DFT results

A neutral Bi vacancy (site 1 of 2) in BaBiO3 [#146] (30 atoms/cell) was studied in PBEsol+D3(BJ) (remark: doubtful: the moment doesn't fit the electron count, so bands are partly filled on this k-mesh), where its theoretical largest eigenvalue gap in the neighborhood of the Fermi level equals 0.465 eV and its theoretical energy gap between occupied and unoccupied states equals 0.000 eV.
A neutral Zn vacancy in MgZnAl4O8 [#160] (56 atoms/cell) was studied in MS0, where its theoretical largest eigenvalue gap in the neighborhood of the Fermi level equals 4.013 eV and its theoretical energy gap between occupied and unoccupied states equals 0.000 eV.
A Hg-for-Ag substitution in AuAgC4N4 [#13] (sublattice concentration 1/4) was studied in hybrid DFT (HSE06), where its theoretical largest eigenvalue gap in the neighborhood of the Fermi level equals 1.825 eV, its theoretical energy gap between occupied and unoccupied states equals 1.508 eV, its M_tot per cell equals 1 Bohr magnetons and its largest atomic spin magnetic moment equals 0.448 Bohr magnetons.
Within r2SCAN+rVV10, a Sc-for-In substitution in Mg2AgInTe4 [#121] (sublattice concentration 1/5) is found to have a theoretical largest eigenvalue gap in the neighborhood of the Fermi level of 1.806 eV and a theoretical energy gap between occupied and unoccupied states of 1.806 eV.
thortveitite-type Sc2Ge2O7 was studied in ωB97X, where its theoretical largest eigenvalue gap in the neighborhood of the Fermi level equals 11.40 eV and its theoretical energy gap between occupied and unoccupied states equals 11.40 eV.
Within DD-RSH-CAM, K3TaSe2Po2 [#42] is found to have a theoretical largest eigenvalue gap in the neighborhood of the Fermi level of 2.567 eV and a theoretical energy gap between occupied and unoccupied states of 2.567 eV.
As measured, undoped Li2ZnGeSe4 (monoclinic, Pc) has a band gap of 1.86 eV. Within DD-PBE0, a Sb-for-Se substitution (site 3 of 4) in wurtz-kesterite Li2ZnGeSe4 (sublattice concentration 1/16) is found to have a theoretical largest eigenvalue gap in the neighborhood of the Fermi level of 1.560 eV, a theoretical energy gap between occupied and unoccupied states of 1.560 eV, a M_tot per cell of 1 Bohr magnetons and a largest atomic spin magnetic moment of 0.341 Bohr magnetons.
Within sX-LDA, NaLiS [#129] is found to have a theoretical largest eigenvalue gap in the neighborhood of the Fermi level of 3.522 eV and a theoretical energy gap between occupied and unoccupied states of 3.522 eV.
Within PBEsol+D3(BJ), a Si-for-N substitution (site 3 of 3) in KHgC3N3S3 [#11] (x_Si = 16.7%) is found to have a theoretical largest eigenvalue gap in the neighborhood of the Fermi level of 0.209 eV and a theoretical energy gap between occupied and unoccupied states of 0.000 eV.
Within r2SCAN+D3(BJ)-ATM, HfTiGe2O8 [Imm2] is found to have a theoretical largest eigenvalue gap in the neighborhood of the Fermi level of 2.126 eV and a theoretical energy gap between occupied and unoccupied states of 2.126 eV.
An In-for-Cd substitution (site 1 of 3) in Cd3ZnTe4 [#6] (sublattice concentration 1/12) was studied in hybrid DFT (HSE06) (remark: doubtful: the moment doesn't fit the electron count, so bands are partly filled on this k-mesh), where its theoretical largest eigenvalue gap in the neighborhood of the Fermi level equals 1.169 eV, its theoretical energy gap between occupied and unoccupied states equals 0.000 eV, its M_tot per cell equals 0.750 Bohr magnetons and its largest atomic spin magnetic moment equals 0.193 Bohr magnetons.
In experiments on undoped SrY2O4 (Pnma), the band gap is 6.1 eV (vacuum-ultraviolet reflectance). Within hybrid DFT (HSE06), a Ca-for-Sr substitution in SrY2O4 [#63] (sublattice concentration 1/4) is found to have a theoretical largest eigenvalue gap in the neighborhood of the Fermi level of 4.710 eV and a theoretical energy gap between occupied and unoccupied states of 4.710 eV.
Sb substituting for S (site 2 of 2) in Sc3InS6 [R3] (1 in 24) was studied in DD-RSH-CAM, where its theoretical largest eigenvalue gap in the neighborhood of the Fermi level equals 1.472 eV, its theoretical energy gap between occupied and unoccupied states equals 1.472 eV, its M_tot per cell equals 1 Bohr magnetons and its largest atomic spin magnetic moment equals 0.473 Bohr magnetons.
A Ge-for-N substitution (next to 1 Al and 3 Ga) in Ga5AlN4P2 [#143] (sublattice concentration 1/12) was studied in hybrid DFT (HSE06), where its theoretical largest eigenvalue gap in the neighborhood of the Fermi level equals 0.606 eV, its theoretical energy gap between occupied and unoccupied states equals 0.606 eV, its M_tot per cell equals 1 Bohr magnetons and its largest atomic spin magnetic moment equals 0.200 Bohr magnetons.
In7GaSe5S3 [#156] was studied in DFT (PBEsol), where its theoretical largest eigenvalue gap in the neighborhood of the Fermi level equals 0.336 eV and its theoretical energy gap between occupied and unoccupied states equals 0.336 eV.
Within hybrid DFT (HSE06), a Sb-for-Sn substitution in Sr2SnF8 [#12] (sublattice concentration 1/4) is found to have a theoretical largest eigenvalue gap in the neighborhood of the Fermi level of 3.479 eV, a theoretical energy gap between occupied and unoccupied states of 1.667 eV, a M_tot per cell of 1 Bohr magnetons and a largest atomic spin magnetic moment of 0.231 Bohr magnetons.
A Se-for-As substitution (site 1 of 2) in Al3PAs2 [#186] (sublattice concentration 1/16) was studied in r2SCAN+D3(BJ)-ATM, where its theoretical largest eigenvalue gap in the neighborhood of the Fermi level equals 1.626 eV and its theoretical energy gap between occupied and unoccupied states equals 0.000 eV.
When undoped CsCdCl3 (P63/mmc) is measured, the optical gap is 4.75 eV (optical absorption). A Pb-for-Cd substitution in cubic perovskite CsCdCl3 (sublattice concentration 1/8) was studied in DD-RSH-CAM, where its theoretical largest eigenvalue gap in the neighborhood of the Fermi level equals 5.133 eV and its theoretical energy gap between occupied and unoccupied states equals 5.133 eV.
Experimentally, undoped CdSiP2 (chalcopyrite, I-42d) has a band gap of 2.1 eV (77 K, pseudodirect). A Te-for-Si substitution in chalcopyrite CdSiP2 (sublattice concentration 1/10) was studied in hybrid DFT (HSE06), where its theoretical largest eigenvalue gap in the neighborhood of the Fermi level equals 0.950 eV and its theoretical energy gap between occupied and unoccupied states equals 0.912 eV.
A Ta-for-Ag substitution in stannite-type Ag2ZnSnS4 (sublattice concentration 1/10) was studied in DFT-LDA, where its theoretical largest eigenvalue gap in the neighborhood of the Fermi level equals 0.406 eV and its theoretical energy gap between occupied and unoccupied states equals 0.406 eV.
In the lab, La2Se3 (I-43d) shows a band gap of 2.3 eV. La2Se3 [P21/m] was studied in hybrid DFT (HSE06), where its theoretical largest eigenvalue gap in the neighborhood of the Fermi level equals 1.481 eV and its theoretical energy gap between occupied and unoccupied states equals 1.481 eV.
An As-for-O substitution in LaYO3 [#187] (sublattice concentration 1/18) was studied in DFT-LDA (remark: doubtful), where its theoretical largest eigenvalue gap in the neighborhood of the Fermi level equals 0.572 eV.
Within vdW-DF-cx, Sr3CaIrO6 [#167] is found to have a theoretical largest eigenvalue gap in the neighborhood of the Fermi level of 2.443 eV and a theoretical energy gap between occupied and unoccupied states of 0.000 eV.
Within HISS, K3ReC4N4O2 [#2] is found to have a theoretical largest eigenvalue gap in the neighborhood of the Fermi level of 4.871 eV and a theoretical energy gap between occupied and unoccupied states of 4.871 eV.
In the lab, undoped ZnTa2O6 (Pbcn) shows a band gap of 4.36 eV. Within vdW-DF-cx, a N-for-O substitution (site 2 of 3) in ZnTa2O6 [#44] (sublattice concentration 1/24) is found to have a theoretical largest eigenvalue gap in the neighborhood of the Fermi level of 1.859 eV and a theoretical energy gap between occupied and unoccupied states of 0.218 eV.
Neutral Xe in an interstitial position in Li10N3Br [#187] (28 atoms/cell) was studied in hybrid DFT (HSE06), where its theoretical largest eigenvalue gap in the neighborhood of the Fermi level equals 2.361 eV and its theoretical energy gap between occupied and unoccupied states equals 2.361 eV.
Within hybrid DFT (HSE06), an In-for-Ca substitution in CaSO4 [#88] (sublattice concentration 1/8) is found to have a theoretical largest eigenvalue gap in the neighborhood of the Fermi level of 3.518 eV, a theoretical energy gap between occupied and unoccupied states of 0.904 eV, a M_tot per cell of 1 Bohr magnetons and a largest atomic spin magnetic moment of 0.427 Bohr magnetons.
Within HISS, an As-for-O substitution (next to 2 Ge and 1 Si) in GeSiO4 [#65] (sublattice concentration 1/32) is found to have a theoretical largest eigenvalue gap in the neighborhood of the Fermi level of 2.795 eV, a theoretical energy gap between occupied and unoccupied states of 2.795 eV, a M_tot per cell of 1 Bohr magnetons and a largest atomic spin magnetic moment of 0.404 Bohr magnetons.
F substituting for O (site 1 of 2) in Na5InO4 [Pmmn] (1 in 16) was studied in hybrid DFT (HSE06), where its theoretical largest eigenvalue gap in the neighborhood of the Fermi level equals 2.956 eV and its theoretical energy gap between occupied and unoccupied states equals 0.000 eV.
In the lab, undoped BaAl2O4 (P63) shows a band gap of 5.8 eV (approximate). Within DFT (r2SCAN), Pb substituting for Al in BaAl2O4 [P6322] (8.33% Pb) is found to have a theoretical largest eigenvalue gap in the neighborhood of the Fermi level of 2.487 eV and a theoretical energy gap between occupied and unoccupied states of 0.749 eV.
NaBeAs [#194] was studied in vdW-DF2, where its theoretical largest eigenvalue gap in the neighborhood of the Fermi level equals 1.506 eV and its theoretical energy gap between occupied and unoccupied states equals 1.506 eV.
An O-for-F substitution in Cs3GaF6 [#148] (sublattice concentration 1/24) was studied in hybrid DFT (HSE06), where its theoretical largest eigenvalue gap in the neighborhood of the Fermi level equals 3.684 eV, its theoretical energy gap between occupied and unoccupied states equals 3.684 eV, its M_tot per cell equals 1 Bohr magnetons and its largest atomic spin magnetic moment equals 0.840 Bohr magnetons.